Computed values

crystal, space group, system, measured, method, remark, result
cubic SnCsF3, Pm-3m, -, -, SCAN, doubtful: it includes the strain energy of another functional's geometry, formation energy -2.61 eV per atom
orthorhombic HfZrSi2, Pmmm, -, -, DFT-PBE, -, lattice parameter along the a axis 3.807 angstrom; lattice parameter b 3.908 angstrom; lattice constant c 4.837 angstrom; density ρ 7.521 g/cm3; average nearest-neighbor distance 2.728 angstrom
rhombohedral Ge7C, R3, -, -, DFT (LDA), -, calculated bandgap energy 0.00 eV
orthorhombic TaScLi2, Pmm2, -, -, vdW-DF2, -, calculated bandgap energy 0.00 eV
tetragonal CrZrN2, P4/mmm, -, -, DFT-PBEsol, without LO-TO splitting, highest optical phonon frequency at Γ 570 cm-1
monoclinic Mg2BrCl3, C2/m, -, -, DFT-r2SCAN, doubtful: it includes the strain energy of another functional's geometry, energy difference ΔE with respect to the Cm ordered configuration -0.704 meV/atom
Ba2ZrTiO6, P4mm, -, "Ba2ZrTiO6 (alloy, Pm-3m): band gap 3.3 eV (diffuse reflectance)", DFT-PBEsol, -, calculated bandgap energy 2.24 eV
trigonal Al3Te2S, P-3m1, -, -, SevenNet-l3i5 (machine-learned potential), -, shear modulus (VRH average) 29.81 GPa; Young's modulus (Voigt–Reuss–Hill average) 75.87 GPa; second-order elastic constant C11 92.92 GPa; second-order elastic constant C12 32.52 GPa; second-order elastic constant C13 41.54 GPa; second-order elastic constant C33 82.99 GPa
tetragonal AlGa2P3, I-4m2, -1.5% biaxial strain in the (001) plane, -, HSE06@PBE, -, calculated direct band gap 2.601 eV
L21 Co2MnGe, -, -, "ordered moment 3.25 μB (for Mn, XMCD)", AM05, -, electronic DOS in a window of about ±0.2 eV centered on the Fermi energy 0.339 states/eV per atom; Fermi velocity averaged over the Fermi surface 4.886 10⁵ m/s; spin polarization near the Fermi level 92.34 %; maximum local spin moment 3.088 Bohr magnetons
orthorhombic Sn2Ag3Ni3, Pmm2, +1% biaxial strain in the (010) plane, -, SevenNet-0 (machine-learned potential), -, E_strain 0.870 meV/atom; average in-plane stress (tensile positive) 0.878 GPa
triclinic AlCsSiO4, P1, -, AlCsSiO4 (Pna21): volume 16.22 Å³/atom (diffraction), SevenNet-l3i5 (machine-learned potential), -, atomic volume 16.9 Å³ per atom
trigonal Al2Nb3Hf3C4, P3m1, at 4 GPa, -, DFT-PBEsol, -, electronic DOS in a window of about ±0.4 eV centered on the Fermi energy 0.317 states/eV per atom
hexagonal V3S4, P63/m, +0.8% uniaxial strain along [11-20], "unstrained V3S4 (P63/m): volume 16.99 Å³/atom (295 K, diffraction)", DFT-r2SCAN, -, atomic volume 16.6 Å³ per atom
trigonal Ge5C3, P3m1, -, -, optB86b-vdW, -, electronic DOS in a window of about ±0.2 eV centered on the Fermi energy 0.336 states/eV per atom
monoclinic YIn3Sc4N8, Pm, +0.8% biaxial strain in the (001) plane, -, DFT-HSE06, -, calculated direct band gap 2.137 eV
TiVO4, I41md, -, -, revPBE, -, magnetic moment per atom 0.17 Bohr magnetons per atom
hexagonal AuNiNdSi3, P-6m2, -, -, MACE-MPA-0 (machine-learned potential), without LO-TO splitting, highest optical phonon frequency at Γ 385 cm-1
hexagonal NbTaN2, P-6m2, +5.4% shear strain between [1-100] and [0001], -, DFT-PBEsol, -, average nearest-neighbor distance 2.145 angstrom; shortest Ta–X distance (X in the first shell) 2.140 angstrom; maximum first-shell Ta–neighbour separation r_max 2.251 angstrom
trigonal Zn3Cd3SSe5, P3m1, -, -, DFT-PBE, -, formation energy -0.66 eV per atom
PtZnAl4, I422, +1.6% uniaxial strain along [001], -, PET-OMAD-S (machine-learned potential), -, E_strain 1.554 meV/atom; σ_uniaxial (tensile > 0) 1.846 GPa
TaNb2VO10, Pm, -, -, DFT-HSE06, -, calculated direct band gap 2.613 eV
Re2FeCo20B6, Fm-3m, -, -, DFT-PBE, -, maximum local spin moment 2.760 Bohr magnetons
RuNi3Ge4, Pm, -, -, SevenNet-0 (machine-learned potential), doubtful: it relaxed to a cell whose proportions differ from the given one's by over 8%, lowest optical-branch frequency at the BZ center (negative for an imaginary mode) 73.49 cm-1
monoclinic Mn5CdTe6, C2/m, -, -, DFT (LDA), doubtful: it includes the strain energy of another functional's geometry, formation energy 0.21 eV per atom
rhombohedral Sn6PAs3, R-3m, -, -, DFT-PBE, -, atomic volume 30.9 Å³ per atom
WFe, Cmmm, -1.2% biaxial strain in the (001) plane, -, WC, -, calculated bandgap energy 0.00 eV
HfTiS4, Pc, -, -, GW (G0W0@PBE), -, calculated direct band gap 1.536 eV
V3NO7, R3m, -, -, PBE+U, -, "calculated lowest unoccupied minus highest occupied band energy on the Brillouin-zone sampling grid (can exceed the band gap, 0 if smaller than 0.1 eV) 1.22 eV"
hexagonal MoTaSe4, P-6m2, -1.2% biaxial strain in the (0001) plane, -, rev-vdW-DF2, -, electronic DOS in a window of about ±0.2 eV centered on the Fermi energy 0.442 states/eV per atom; E_strain 4.236 meV/atom; average in-plane stress (tensile positive) -2.581 GPa
cubic BiPt, Pm-3m, -, "BiPt (B8_1, P63/mmc): band gap 0 eV (a metal, no gap)", DFT (LDA), -, calculated bandgap energy 0.00 eV
hexagonal Cu5Ni4Co, P-6m2, +3% biaxial strain in the (0001) plane, -, AM05, -, electronic DOS in a window of about ±0.2 eV centered on the Fermi energy 0.994 states/eV per atom; spin polarization near the Fermi level -28.76 %; maximum local spin moment 1.631 Bohr magnetons